Calculated properties

Co3S4 (Fd-3m)
functional: DFT-r2SCAN
cell volume per atom: 14.2 A^3/atom
lab value: volume 14.91 Å³/atom (diffraction)

4H-Ge (P63/mmc), -4.5% biaxial strain in the (0001) plane
functional: Tersoff (force field)
ΔE vs. the undeformed cell: 57.06 meV atom⁻¹
⟨σ_∥⟩ (tension positive): -9.524 GPa

α-Si3N4, +1% biaxial strain in the (0001) plane
functional: DFT (LDA)
calculated VBM–CBM gap: 4.29 eV
lab value: unstrained Si3N4 (P31c): optical gap 5.6 eV (powder, diffuse reflectance edge)

RbMn2O3 (R-3m, rhombohedral)
functional: PBE+U
net magnetic moment μ: 1.33 μ_B/atom

ordered W0.25Mo0.75S2, two-dimensional crystal, +1.5% uniaxial strain along a shortest lattice vector
functional: DFT-r2SCAN
electron band mass: 0.39 m₀

V2ZnAl (P4/mmm, tetragonal)
functional: DFT-PBE
near-Fermi-level density of states (DOS, window half-width ≈ 0.2 eV): 0.727 states/eV per atom
average v_F: 2.807 10⁵ m/s

ordered GaAs0.8Sb0.2 (R3m, rhombohedral), +2.4% uniaxial strain along [0001], other dimensions held
functional: DFT-PBEsol
average nearest-neighbor distance: 2.497 Å
distance from antimony to the closest atom in its first coordination shell: 2.576 Å
longest Sb–neighbour distance in the first coordination sphere: 2.688 Å

Al2NP (P-6m2, hexagonal)
functional: rVV10
a-axis length: 3.657 Å
lattice constant c: 6.087 Å
crystallographic density D_x: 2.330 g/cm³
average nearest-neighbor distance: 2.111 Å

Au3Ge (Fm-3m), at 5 GPa
functional: DFT-PBEsol
cell volume per atom: 17.0 A^3/atom

PbSi5C6 (P3m1, trigonal)
functional: DFT-HSE06
calculated VBM–CBM gap: 1.01 eV

Ru7Ag3 (P-6m2, hexagonal)
functional: DFT-r2SCAN
cell volume per atom: 14.6 A^3/atom

Ga3Te2S (P-3m1, trigonal), P-3m1 order with 33% unlike pairs
functional: WC
calculated VBM–CBM gap: 0.00 eV

ZrP2S6 (Fdd2)
functional: DFT-HSE06
calculated lowest direct bandgap: 3.085 eV

InGaSTe (Pmn21, orthorhombic), -3% uniaxial strain along [100]
functional: DFT-PBEsol
a-axis length: 3.954 Å
length of lattice vector b: 10.63 Å
lattice constant c: 4.742 Å
crystallographic density D_x: 5.736 g/cm³
average nearest-neighbor distance: 2.591 Å
distance from tellurium to the closest atom in its first coordination shell: 2.666 Å

ordered Hf0.5Ti0.5O2 (I-4m2, tetragonal), +1.6% biaxial strain in the (001) plane
functional: RPBE
calculated VBM–CBM gap: 2.27 eV
lab value: Hf0.5Ti0.5O2 (orthorhombic, Pbcn): optical gap 3.42 eV (film, annealed, indirect allowed transition, XPS Hf:Ti 0.38:0.62, optical absorption)

LaAlSi (I41md)
functional: PBEsol+D3(BJ)
lowest optical phonon frequency at Γ (imaginary shown as negative): 116.5 1/cm